1. CoZn in Pm-3m: AM05 (remark: doubtful) net spin moment 0.30 Bohr magnetons per atom
2. KVI3 in P63/mmc, no. 194: GGA-PBEsol (remark: not the ground state) net spin moment 0.60 Bohr magnetons per atom
3. SbCoF6 in R-3: PBEsol+SOC net spin moment 0.34 Bohr magnetons per atom
4. CrMoIr$_8$ in P4/m: BEEF-vdW net spin moment 0.17 Bohr magnetons per atom
5. inverse Heusler Fe$_2$CoSi: LDA net spin moment 1.23 Bohr magnetons per atom; vs experiment: saturation moment per atom = 1.22 μB (polycrystal, 5 K, SQUID magnetometry at 5 T)
6. DyNi4Sn in Cmmm, no. 65: GGA-PBEsol net spin moment 0.80 Bohr magnetons per atom
7. Ba2SrRuO6 in I4/m: LDA (remark: not the ground state) net spin moment 0.19 Bohr magnetons per atom
8. MnWB$_4$ in Immm: AM05+SOC net spin moment 0.48 Bohr magnetons per atom
9. MgTaCo$_2$ in P4/mmm: GGA-PBEsol net spin moment 0.13 Bohr magnetons per atom
10. Ti$_4$WCu$_3$ in P4/mmm, lattice parameters set to Ti$_4$WZn$_3$ values: HSE net spin moment 0.41 Bohr magnetons per atom
11. ZnMnF$_6$ in R$\bar{3}$: r²SCAN+rVV10 net spin moment 0.38 Bohr magnetons per atom; vs experiment: saturation moment per atom = 0.359 μB (LiSbF6 type, 4.2 K, magnetization vs 1/H)
12. CrMo2Fe6Si3 in Immm: GGA-PBEsol net spin moment 0.45 Bohr magnetons per atom
13. cubic perovskite strontium ferrate(IV), (110) in-plane biaxial strain of -3%: r²SCAN net spin moment 0.74 Bohr magnetons per atom; vs experiment: unstrained SrFeO3 (Pm-3m): saturation moment per atom = 0.7 μB (in a saturating field, 4 K, pulsed-field magnetization along [111])
14. Na$_2$MnSnCl$_6$ in R3, lattice parameters set to Na$_2$MnSnBr$_6$ values: rSCAN net spin moment 0.50 Bohr magnetons per atom
15. Ba$_3$Fe$_2$PbO$_9$ in P$\bar{3}$m1: r²SCAN+rVV10 (remark: not the ground state) net spin moment 0.53 Bohr magnetons per atom
16. Cu$_2$PtNi in Pmmm, lattice parameters set to Ru$_2$PtNi values: vdW-DF-C09 net spin moment 0.05 Bohr magnetons per atom